Calculated properties

Compound, Symmetry, Case, Method, Remark, Result, experiment
corundum-type indium sesquioxide, R-3c, -, r²SCAN, -, volume 12.8 Å³ per atom, volume 12.61 Å³/atom (diffraction)
ScAgZnAl, F-43m, +3% biaxial strain in the (001) plane, r²SCAN, -, lowest optical phonon at the zone centre (negative if imaginary) 115.5 cm⁻¹, -
kesterite Cu2ZnGeS4, I-4, "+3% biaxial strain in the (100) plane, other dimensions held", PBEsol, -, calculated smallest direct gap 0.369 eV, "unstrained Cu2ZnGeS4 (I-4): band gap 2.25 eV (single crystal, spectroscopic ellipsometry at room temperature)"
NaAgLiRhH6, P3m1, -, r²SCAN, doubtful: the cell and its end members may not have kept one structure, energy of mixing from Na2LiRhH6 and Ag2LiRhH6 in the P-3m1 structure 10.76 meV/atom, -
Al5N3PAs, Imm2, -, PBEsol, -, density of states within about 0.2 eV of the Fermi level 0.049 states/eV per atom; shear modulus (Hill average) 60.17 GPa; Young's modulus (Hill average) 156.9 GPa; Poisson's ratio (Hill average) 0.304; Vickers hardness (empirical estimate) 9.086 GPa; longitudinal speed of sound in a polycrystal 7.997 km/s, -
LaInF6, Fm-3m, -, SevenNet-l3i5 (machine-learned potential), without LO-TO splitting, top optical phonon 591 cm⁻¹, -
PtPdNi2Si2, P4mm, -1.6% uniaxial strain along [001], LDA, -, volume 12.2 Å³ per atom, -
Mg2OS, Pmmn, at 6 GPa, r²SCAN, -, volume 13.1 Å³ per atom, -
Cu2SnCl6, R3, ε_biax = -3% in the (0001) plane, rVV10, without LO-TO splitting, top optical phonon 289 cm⁻¹, -
Zr2MoC, P-6m2, -, r²SCAN, -, energy of formation -0.26 eV per atom, -
Ca2SSe, R-3m, -, DD-PBE0, -, calculated smallest direct gap 4.227 eV, -
Ba2SeH2, P-3m1, -, r²SCAN, -, static permittivity 10.1, -
NiPbO3, R-3, -, r²SCAN, -, energy of formation -1.06 eV per atom, -
Al2Ga2TeSe2S, Pm, -, rVV10, -, energy of formation -0.64 eV per atom, -
NiAs-type scandium monotelluride, -, ε_biax = +1% in the (11-20) plane, HSE06, -, calculated band gap 0.00 eV, -
MoNb2Si2, P4/mbm, -, PET-MAD-S 1.6 (machine-learned potential), -, energy of formation -0.61 eV per atom, -
GePb10C, P3m1, -, PBEsol, without LO-TO splitting, top optical phonon 449 cm⁻¹, -
Ti3Mo2Pt, P4/mmm, -, PET-OMat-S (machine-learned potential), without LO-TO splitting, top optical phonon 273 cm⁻¹, -
ZrSnSSe3, P3m1, at a pressure of 1 GPa, LDA, -, calculated band gap 0.40 eV, -
Cu6TaVTe8, P-4m2, -, PBEsol, without LO-TO splitting, top optical phonon 296 cm⁻¹, -
antiperovskite Co3MgC, -, -, MACE-MPA-0 (machine-learned potential), -, energy of formation -0.07 eV per atom, -
LuAu2AgGa2, P-3m1, -, PBEsol, without LO-TO splitting, top optical phonon 186 cm⁻¹, -
CsCuTe, P63/mmc, -, LDA (VWN), -, calculated band gap 0.41 eV, -
BaSrScNbO6, Cm, -0.5% biaxial strain in the (001) plane, r²SCAN, -, lattice constant a 9.931 Å; lattice constant b 5.742 Å; lattice constant c 5.785 Å; density 5.648 g/cm³; mean distance to the nearest neighbour 2.137 Å; shortest distance from Sr to its first shell of neighbours 2.632 Å, -
Ag2CdI4, I-42m, -, r²SCAN, without LO-TO splitting, top optical phonon 141 cm⁻¹, -
Hf3ZrCl8, R3m, -, r2SCAN+rVV10, doubtful: it includes the strain energy of another functional's geometry, energy of formation -1.91 eV per atom, -
Fe3Zn, Pm-3m, -, MS-B86bl, -, net moment 1.91 μB per atom, -
BaY2Ag3, P4/mmm, -, PBEsol, -, volume 25.5 Å³ per atom, -
33R-carborundum, -, ε_biax = -0.5% in the (11-20) plane, PBEsol, -, volume 10.3 Å³ per atom, unstrained SiC (P3m1): volume 10.35 Å³/atom (diffraction)
MgInZr8Au2, I4/mmm, -, MACE-MPA-0 (machine-learned potential), -, shear modulus (Hill average) 34.44 GPa; Young's modulus (Hill average) 91.75 GPa; elastic constant C11 121.5 GPa; elastic constant C12 73.80 GPa; elastic constant C13 81.41 GPa; elastic constant C33 103.8 GPa, -
OsPdP, F-43m, -, RPA@r2SCAN, -, energy of formation -0.13 eV per atom, -
TiZrGe, Pmm2, -, PBEsol, -, calculated band gap 0.00 eV, -